| Compound | Space group | System | Theory | Remark | Result | observed |
|---|---|---|---|---|---|---|
| BiTeI | P3m1 | on the r2SCAN+rVV10 structure | r2SCAN+rVV10 with independent particles and HSE06's gap | - | clamped-ion dielectric permittivity ε(∞) 11.3 | electronic permittivity = 19 (in the basal plane) |
| LiCrGe$_2$O$_6$ | No. 14 | - | PBE+U | - | lattice constant a 9.648 Å; cell parameter along the b axis 8.843 Å; lattice parameter c 5.431 Å; ∠(a, c) 102.93 deg | a = 9.792, b = 8.715, c = 5.335 Å (monoclinic pyroxene, low-temperature, 2 K, neutron powder diffraction, on the paper's own axes) |
| Ni2ZrAl | Fm-3m | - | DFT (PBEsol) | - | average volume per atom 13.9 Å³/atom | - |
| KInS$_2$ | No. 15 | - | optB88-vdW | - | average volume per atom 28.3 Å³/atom | volume = 27.91 Å³/atom (diffraction) |
| 1T-PtS2 | P-3m1 | - | OFR2 | - | lattice constant a 3.550 Å; lattice parameter c 5.289 Å | a = 3.54, c = 5.02 Å (CdI2 type (C6)) |
| Ga$_4$SnS$_7$ | No. 7 | - | PBE0 | - | computed band gap 3.89 eV | band gap = 3.1 eV |
| BaCrO4 | Pnma | - | r2SCAN+D3 | - | elastic stiffness coefficient c$_{33}$ 110 GPa; elastic stiffness coefficient c$_{44}$ 2.8 GPa; elastic stiffness coefficient c$_{66}$ 20.4 GPa | - |
| La$_3$CuO$_2$S$_3$ | No. 62 | - | HSE06+D3 | - | computed direct gap E$_g$^dir 1.80 eV | - |
| NaCl-type YbAs | - | - | r2SCAN0 | - | computed band gap 0.00 eV | band gap = 0 eV (a metal, no gap) |
| TbFeO$_3$ | No. 62 | - | DFT (PBEsol) | of the electrons alone, at long wavelengths | n 3.85; birefringence 0.396 | - |
| Tl$_4$PbTe$_3$ | No. 140 | geometry: r2SCAN-rVV10 | QSGW | - | computed direct gap E$_g$^dir 0.85 eV | band gap = 0.19 eV (tetragonal, single crystal, ellipsometry / UV-vis diffuse reflectance) |
| NaNO2 | Imm2 | - | r2SCAN0 | - | lattice constant a 3.477 Å; cell parameter along the b axis 5.346 Å; lattice parameter c 5.492 Å | a = 3.502, b = 5.379, c = 5.521 Å (30 K, diffraction, on the paper's own axes) |
| Pb$_2$MnO$_4$ | No. 114 | - | AM05 | in its own antiferromagnetic order | magnetization M 0.00 Bohr magnetons per atom | - |
| La$_3$Ni | No. 62 | - | vdW-DF-cx | - | lattice constant a 7.031 Å; cell parameter along the b axis 10.001 Å; lattice parameter c 6.466 Å | - |
| CuFeSe$_2$ | No. 111 | - | revPBE | - | spin magnetic moment of Fe 2.92 Bohr magnetons | - |
| hcp Gd | No. 194 | - | r2SCAN+D4 | - | magnetization M 7.93 Bohr magnetons per atom | saturation moment per atom = 7.63 μB (hcp) |